When ordered MoS₀.₂₅Te₁.₇₅ in Cm, no. 8 ((001)-plane biaxial strain: -1%) is calculated with rev-vdW-DF2, the distance from Te to its farthest first-shell neighbor is 2.753 Å and the strain along the (001) plane normal is 0.375 %.
We ran WC on tungsten rhenium oxide (WRe₃O₁₂) in Pmm2, no. 25 (remark: doubtful: it includes the strain energy of another functional's geometry) and found that its ΔEf is -1.78 eV atom⁻¹.
We ran PET-OMat-S (machine-learned potential) on spinel ZnNi₂O₄ and found that its volume per atom is 10.3 Å³ per atom.
When CrGa4 in C2/m is calculated with r2SCAN meta-GGA (remark: doubtful: it includes the strain energy of another functional's geometry), the ΔEf is 0.06 eV atom⁻¹.
We ran DFT (PBE) on AlN in Fm-3m and found that its volume per atom is 8.4 Å³ per atom. Experimentally, AlN (P63mc) has a volume of 10.43 Å³/atom (diffraction).
When indium gallium aluminum oxide (InGaAl₂O₆) in Cm, no. 8 ((100)-plane biaxial strain: +4.5%) is calculated with revPBE, the calculated electronic band gap is 2.59 eV.
We ran DFT (PBEsol) on silver oxide (AgO) in P4₂/mmc, no. 131 and found that its N(E) within ~0.2 eV of EF is 0.439 states/eV per atom, its average vF is 3.613 10⁵ m/s, its arithmetic mean of the Voigt and Reuss shear moduli is 10.45 GPa, its VRH Young's modulus is 30.49 GPa, its second-order elastic constant C11 is 143.7 GPa and its second-order elastic constant C12 is 86.92 GPa.
We ran r2SCAN+D3(BJ)-ATM on zirconium tin sulfide (ZrSn₃S₈) in R3̄m, no. 166 (uniaxial strain ε = +0.8% along [0001]) and found that its volume per atom is 23.5 Å³ per atom.
When lithium strontium tin sulfide (Li₂SrSnS₄) in I4̄2m, no. 121 is calculated with r2SCAN meta-GGA, the conduction-band effective mass is 0.67 m_e.
We ran DFT (PBEsol) on calcium indium arsenide (Ca₂In₃As₃) in P4mm, no. 99 (uniaxial strain ε = -0.5% along [110]) and found that its volume per atom is 23.0 Å³ per atom.
We ran PBE+D3 on luzonite-type In₀.₂₅Ga₀.₇₅As and found that its calculated lowest direct band-gap energy E_dir is 0.155 eV. Experiment gives In0.25Ga0.75As (alloy, F-43m) a band gap of 1.18 eV (film, strained on GaAs, optical measurement).
When ordered Cd₀.₅Hg₀.₅Se in P4̄m2, no. 115 ((001)-plane biaxial strain: +1%, cell clamped out of plane) is calculated with Stillinger-Weber (force field) (remark: without LO-TO splitting), the highest-frequency Γ mode without LO–TO splitting is 240 cm⁻¹.
When ordered Sb₂Se₁.₅Te₁.₅ in P1̄, no. 2 ((001)-plane biaxial strain: +2%, cell clamped out of plane) is calculated with HSEsol, the calculated electronic band gap is 0.15 eV. Measurements on unstrained Sb2Se1.5Te1.5 (alloy) find an optical gap of 0.09 eV (optical properties).
We ran DFT (PBE) on intermetallic Ag₄CuNiSn₂ in Pm, no. 6 ((100)-plane biaxial strain: +2.4%, cell clamped out of plane) and found that its N(E) within ~0.2 eV of EF is 0.371 states/eV per atom, its E(ε) − E(0) is 10.63 meV per atom and its average in-plane stress (tensile positive) is 3.852 GPa.
We ran DFT (PBEsol) on In₂O₂Te in I4/mmm, no. 139 and found that its ΔEf is -0.95 eV atom⁻¹.
We ran DFT (PBE) on potassium phosphide (K₃P) in P6₃/mmc, no. 194 (keeping the K₃As lattice) and found that its bulk elastic modulus is 10 GPa.